First-principles data

Crystal; Symmetry; System; experiment; Theory; Remark; Result
Rb2HfF4Cl2; C2/m, no. 12; -; -; DFT-HSE06; -; "calculated direct gap E_g,dir 7.340 eV; Hill-averaged shear modulus G_H 7.95 GPa; polycrystalline Young's modulus (Hill) 20.07 GPa; Poisson's ratio from the Hill-averaged bulk and shear moduli 0.262; polycrystalline longitudinal elastic wave velocity v_l 2.525 km s⁻¹; isotropic aggregate V_S 1.433 km s⁻¹"
wurtzite CdTe; P63mc; at 2 GPa; CdTe (P63mc): band gap = 1.47 eV (film, UV-Vis absorption); DFT-HSE06; -; calculated direct gap E_g,dir 1.713 eV
H5NBr2; Imm2, no. 44; under 2 GPa pressure; -; HSE06+D3; -; calculated direct gap E_g,dir 5.968 eV
SiTe; Cmc21, no. 36; -; -; MN12-SX; -; calculated direct gap E_g,dir 1.258 eV
ordered AlAs0.5Sb0.5; I-42d, no. 122; (001) biaxial strain, ε = -1.2%; -; DFT-r2SCAN; -; calculated direct gap E_g,dir 1.649 eV
LiZrPtIn intermetallic; F-43m, no. 216; -; -; WC; -; calculated direct gap E_g,dir 1.581 eV
alpha-PbO2-type GeO2; Pbcn, no. 60; -; GeO2 (rutile, P42/mnm): band gap = 4.6 eV; DD-RSH-CAM; -; calculated direct gap E_g,dir 5.564 eV
BaCaZnSb2; Cmc21; on the lattice of BaCaZnBi2; -; SCAN; -; calculated direct gap E_g,dir 0.482 eV
zinc zirconium oxide ZnZrO3; R3c, no. 161; -; -; DFT-HSE06; -; calculated direct gap E_g,dir 5.527 eV
cesium copper carbide CsCuC2; P42/mmc, no. 131; under uniaxial strain of +0.75% in the [110] direction; -; PBEsol+SOC; -; calculated direct gap E_g,dir 1.670 eV
copper tin telluride Cu2SnTe3; Imm2, no. 44; under 6 GPa pressure; -; DFT-HSE06; doubtful; calculated direct gap E_g,dir 0.514 eV
ordered InP0.75Sb0.25; R3m, no. 160; -; -; r²SCAN50; -; calculated direct gap E_g,dir 2.025 eV
Pb6SSeTe4; P3m1, no. 156; -; -; HISS; -; calculated direct gap E_g,dir 1.216 eV
Sb4Se3; Pnma, no. 62; -; -; rVV10; -; calculated direct gap E_g,dir 0.852 eV
o-HfO2; Pca21, no. 29; -; HfO2 (monoclinic, P21/c): smallest direct gap = 5.61 eV (powder, 300 K, diffuse reflectance); CAM-B3LYP; -; calculated direct gap E_g,dir 9.511 eV
magnesium cadmium zinc selenide MgCd2Zn2Se5; R3m, no. 160; with the lattice vectors of MgCd2Zn2S5; -; DFT-HSE06; -; calculated direct gap E_g,dir 2.351 eV
LaPbSbO6; P312, no. 149; with the lattice vectors of LaSnSbO6; -; optB88-vdW; -; calculated direct gap E_g,dir 2.703 eV
MgZn2SSe2; I-4m2, no. 119; (100) biaxial strain, ε = +1%; -; DFT-HSE06; -; calculated direct gap E_g,dir 2.933 eV
tetragonal SiS2; -; -; -; LC-ωPBE; -; calculated direct gap E_g,dir 9.265 eV
Cd4MgS4Se; R3m; +1.6% biaxial strain in the (11-20) plane; -; DSH; -; calculated direct gap E_g,dir 2.202 eV
Al2BPAs2; P3m1, no. 156; under 9 GPa pressure; -; DFT (LDA); -; calculated direct gap E_g,dir 0.582 eV
PbLaS2F; P4/nmm, no. 129; with the lattice vectors of BaLaS2F; -; DFT-HSE06; -; calculated direct gap E_g,dir 1.563 eV
zinc-blende AlAs; F-43m; -; smallest direct gap = 3.0 eV (300 K); DFT (LDA); -; calculated direct gap E_g,dir 2.099 eV
InGa6As7; R3m; -; -; DFT-HSE06; -; calculated direct gap E_g,dir 0.889 eV